DFT-PBE predicts that Ca3Cu2O4Cl2 (I4/mmm) (-0.5% biaxial strain in the (001) plane) has a lattice strain perpendicular to the (001) planes of 1.060 %. DFT-PBE gives HfNb4VN6 (P3m1) a density of states N(E) averaged over approximately E$_F$ ± 0.4 eV of 0.529 states/eV per atom. DFT-PBEsol predicts that Sn$_2$HfN$_4$ (Pm, monoclinic) (keeping the GeSn$_2$N$_4$ lattice) has a mean nearest-neighbour (NN) spacing of 2.009 angstrom and a mean distance between the hafnium site and the 4 closest atoms of 2.012 angstrom. DFT-r2SCAN gives TaSiC$_2$ (P3m1, trigonal) a density of states N(E) averaged over approximately E$_F$ ± 0.2 eV of 0.183 states/eV per atom. DFT-r2SCAN gives Pb3HfNb2O9 (Cmmm) a largest Hf–ligand distance in the first coordination shell of 2.068 angstrom. SevenNet-l3i5 (machine-learned potential) predicts that Ni$_2$CoFeB$_4$ (Pm, monoclinic) has a formation energy of -0.32 eV/atom. DFT (LDA) gives MoSeTe (Pm) (remark: doubtful: it includes the strain energy of another functional's geometry) a formation energy of -0.43 eV/atom. DFT-PBE gives Ga$_2$Al$_6$P$_7$N (Cm, monoclinic) (+4.5% shear, axes [001] and [010]) an elastic strain energy of 5.059 meV atom⁻¹ and a τ of 1.860 GPa. DFT-r2SCAN predicts that half-Heusler CuMgSb ((001) in-plane biaxial strain of -1.5%) has a density of states N(E) averaged over approximately E$_F$ ± 0.2 eV of 0.093 states/eV per atom. DFT (LDA) predicts that PbGeBi$_2$ (R3m, rhombohedral) has an a-axis lattice constant of 4.082 angstrom, a length of lattice vector c of 23.78 angstrom, a mass density of 10.13 g/cc and a mean nearest-neighbour (NN) spacing of 3.003 angstrom. DFT-PBEsol predicts that CaSr$_2$F$_6$ (Immm, orthorhombic) (pressure: 5 GPa) has a frequency of the lowest Γ-point optical mode (negative values denote imaginary frequencies) of 118.2 cm^-1 and an ε$_∞$ (isotropic average) of 2.345. DFT-PBE predicts that AlCoMoTi (Pmmm, orthorhombic) ((010) in-plane biaxial strain of -1.5%) has a density of states N(E) averaged over approximately E$_F$ ± 0.2 eV of 1.087 states/eV per atom, an average electron speed at the Fermi level of 2.955 10⁵ m/s, an elastic strain energy of 6.204 meV atom⁻¹ and an average in-plane stress (tensile positive) of -4.568 GPa. DFT-r2SCAN gives V$_3$MgSr$_5$O$_{12}$ (P31m, trigonal) a net magnetic moment μ of 0.14 Bohr magnetons per atom. BLYP gives β-sodium disulfide a computed E$_g$^dir of 1.111 eV. DFT-PBEsol gives Ti$_2$NbHfSi$_4$ (Pmmm, orthorhombic) an a-axis lattice constant of 3.621 angstrom, a lattice parameter b of 4.431 angstrom, a length of lattice vector c of 7.583 angstrom, a mass density of 6.545 g/cc, a mean nearest-neighbour (NN) spacing of 2.608 angstrom and a smallest first-neighbour distance of hafnium of 2.673 angstrom. r2SCAN+rVV10 predicts that MoNb$_2$HfN$_4$ (P2/m, monoclinic) ((001) in-plane biaxial strain of +3%) has a density of states N(E) averaged over approximately E$_F$ ± 0.2 eV of 0.314 states/eV per atom. PET-MAD-S 1.6 (machine-learned potential) gives TiZrHfN$_3$ (P3m1, trigonal) (remark: without LO-TO splitting) a highest phonon wavenumber at q = 0 (without LO–TO splitting) of 538 cm^-1. rev-vdW-DF2 predicts that Ti4CN (I-4m2) has a density of states N(E) averaged over approximately E$_F$ ± 0.2 eV of 0.527 states/eV per atom. SevenNet-l3i5 (machine-learned potential) gives NiFeMo$_4$B$_4$ (C2/m, monoclinic) a Voigt–Reuss–Hill shear modulus of 119.6 GPa, a Young's modulus E in the Hill approximation of 317.0 GPa, a Poisson's ratio (Voigt–Reuss–Hill average) of 0.325, a longitudinal wave speed c$_L$ in a polycrystal of 7.311 km/s, an aggregate shear-wave velocity V$_S$ of 3.721 km/s and a Debye temperature from elastic wave velocities of 568.5 K. PET-OMAD-S (machine-learned potential) gives Ga$_2$ZnPt (P$\bar{3}$m1, trigonal) a volume of 17.4 A^3/atom. rVV10 gives 2H-tungsten ditelluride (remark: doubtful) an orientationally averaged effective hole mass (harmonic average) of 1.253 m0. PET-OMat-S (machine-learned potential) gives InS (indium monosulfide) (P6$_3$/mmc, hexagonal) (starting from the NiAs-type structure) (remark: doubtful: it includes the strain energy of another functional's geometry) a formation energy of -0.34 eV/atom. In experiments on InS (Pnnm), the formation enthalpy is -33.6 kcal/mol (298 K, combustion calorimetry). HSE06@PBE predicts that sinoite (disilicon dinitride oxide) ((001) in-plane biaxial strain of +1%) has a computed energy gap of 6.36 eV. GFN1-xTB (tight binding) gives FeSi-type cobalt monosilicide (under uniaxial strain of -3% in the [001] direction) an elastic strain energy of 8.528 meV atom⁻¹ and a uniaxial stress (+ tensile, − compressive) of -8.105 GPa. PET-OMat-S (machine-learned potential) gives Hf$_5$Ti$_3$C$_4$ (P3m1, trigonal) a Voigt–Reuss–Hill shear modulus of 70.91 GPa, a Young's modulus E in the Hill approximation of 181.2 GPa, an elastic tensor component C$_{11}$ of 288.3 GPa, an elastic tensor component C$_{12}$ of 93.14 GPa, an elastic tensor component C$_{13}$ of 65.50 GPa and an elastic tensor component C$_{33}$ of 215.1 GPa. DFT-PBE gives W3MoO12 (Pmm2) (remark: doubtful) an orientationally averaged effective hole mass (harmonic average) of 1.697 m0. BLYP gives PbSnO$_3$ (lead metastannate) (Pm$\bar{3}$m, cubic) (keeping the PbTiO$_3$ lattice) a frequency of the lowest Γ-point optical mode (negative values denote imaginary frequencies) of -77.00 cm^-1. SevenNet-0 (machine-learned potential) gives TiRu$_2$Nb (Fm$\bar{3}$m, cubic) a volume of 15.4 A^3/atom. MACE-MPA-0 (machine-learned potential) predicts that VGeSi (P4mm, tetragonal) (remark: without LO-TO splitting) has a highest phonon wavenumber at q = 0 (without LO–TO splitting) of 370 cm^-1. DFT-r2SCAN gives Bi$_4$Cd$_3$Nb$_2$ (P$\bar{4}$3m, cubic) a volume of 31.4 A^3/atom. DFT-PBE gives Al$_2$O$_3$ (alumina) (R$\bar{3}$, rhombohedral) a volume of 9.2 A^3/atom. In experiments on Al2O3 (R-3c), the volume is 8.47 Å³/atom (diffraction). PBE0 gives ZnHgO$_2$ (P3m1, trigonal) (keeping the CdZnO$_2$ lattice) (remark: doubtful: the run may have ended in a false, metastable or unconverged electronic or spin state) a computed E$_g$^dir of 0.529 eV.